Calculations on YTi2Fe9 in #166 with r2SCAN yield a compression modulus of 141 GPa. Calculations on Sr2TcO4 in #139 with r2SCAN yield a largest local moment of 1.47 μ_B, a Js of 0.00 T and an energy advantage of parallel spin alignment over the best alternative arrangement of -320 meV per magnetic atom. With r2SCAN, we obtain for Ba2Cu5Si4 in #12 a G-modulus of 31 GPa and an elastic modulus of 82 GPa. With r2SCAN, we obtain for double perovskite La2MgRuO6 a G-modulus of 60 GPa and an elastic modulus of 161 GPa. With r2SCAN, we obtain for the (40-1) La2WN3 surface in #12 a surface energy of 1.28 J m⁻². With r2SCAN, we obtain for Ti8O13 in #148 a compression modulus of 179 GPa. With r2SCAN, we obtain for the (40-1) FeCo6 surface in #12 a surface energy of 2.50 J m⁻². With r²SCAN+rVV10, we obtain for Ba2Pd2Ge in #43 a mass per unit volume of 7.25 g cm⁻³, a decomposition energy ΔEd (compound minus competing phases) of 11 meV per atom, a cohesive energy Ec of 4.19 eV atom⁻¹ and a density of states at the Fermi level of 0.08 per eV per atom. Calculations on a dilute P solute in CoNiSi4 in P4/mmm with r2SCAN yield a P solution enthalpy of 0.09 eV, a solution enthalpy ΔH_sol of P at the solid solubility limit of 0.56 eV and a volume change per P solute atom of -0.4 Å³. With an optimally tuned hybrid with spin-orbit coupling, we obtain for BiCuOS in #129 a calculated E_gap of 1.08 eV. In experiments on it, the band gap is 1.07 eV (powder, infrared diffuse reflectance). Calculations on K2Pd3Te4 in #69 with r²SCAN+rVV10 yield a compression modulus of 23 GPa. Calculations on CuMn6(P3O10)(P2O7)2 in #11 with r²SCANh yield a calculated E_gap of 4.25 eV. With r2SCAN, we obtain for a dilute H solute in HfTiN2 in #123 a N-site substitutional solution enthalpy of H of -0.15 eV, an E_sol(H_N) at the solubility limit of 0.27 eV and a change in supercell volume on replacing one nitrogen atom with hydrogen of -0.5 Å³. With r²SCANh, we obtain for Ag4SnSe5 in I4/m a volume per atom of 21.8 Å³ per atom. Calculations on La4Al2O in #139 with r2SCAN yield a G-modulus of 23 GPa and an elastic modulus of 60 GPa. With r2SCAN, we obtain for Be in #194 a compression modulus of 125 GPa. In experiments on Be (P63/mmc), the bulk modulus is 116 GPa. With r2SCAN, we obtain for La3Te2S in #164 a γ (most stable face and termination) of 0.49 J m⁻² and an electron work function for the energetically most favorable surface orientation and termination of 2.67 eV. Calculations on the (211) Fe11Os5 surface in #123 with r2SCAN yield a surface energy of 2.99 J m⁻². With r2SCAN, we obtain for Co2FeSi in Fm-3m a current spin polarization P (majority minus minority) of 98 %, a smallest principal plasma frequency of 6.30 eV, an intraband plasma frequency maximised over crystal directions of 6.30 eV, a ρλ figure of merit of 13.0 10⁻¹⁶ Ω m², a ρλ figure of merit along the optimum axis of 13.0 10⁻¹⁶ Ω m² and a ρ × λ (worst-case axis) of 13.0 10⁻¹⁶ Ω m². Calculations on Ca2ZnN2 in I4/mmm with r2SCAN yield a compression modulus of 89 GPa. Calculations on NiCr2O4 in I41md with HSE06 yield a calculated E_gap of 3.76 eV. When NiCr2O4 (spinel, Fd-3m) is measured, the optical gap is 1.8 eV (ceramic, 298 K, UV-Vis absorption). Calculations on BaCu2SnS4 in P3121 with HSE06 yield a calculated E_gap of 1.61 eV. Experimentally, it has a band gap of 1.88 eV (UV-vis diffuse reflectance). With r2SCAN, we obtain for CuCd2GaS4 in #121 a volume per atom of 21.8 Å³ per atom. Calculations on Zr2N2S in #194 with r2SCAN yield a mass per unit volume of 5.52 g cm⁻³, a decomposition energy ΔEd (compound minus competing phases) of -181 meV per atom and a cohesive energy Ec of 6.75 eV atom⁻¹.